PBEsol+U run on B4 MgO (remark: without LO-TO splitting) finished: ω_max(Γ) = 526 cm-1; vs lab value: MgO (rocksalt, Fm-3m): highest zone-centre phonon 401 cm⁻¹ (powder, IR absorption)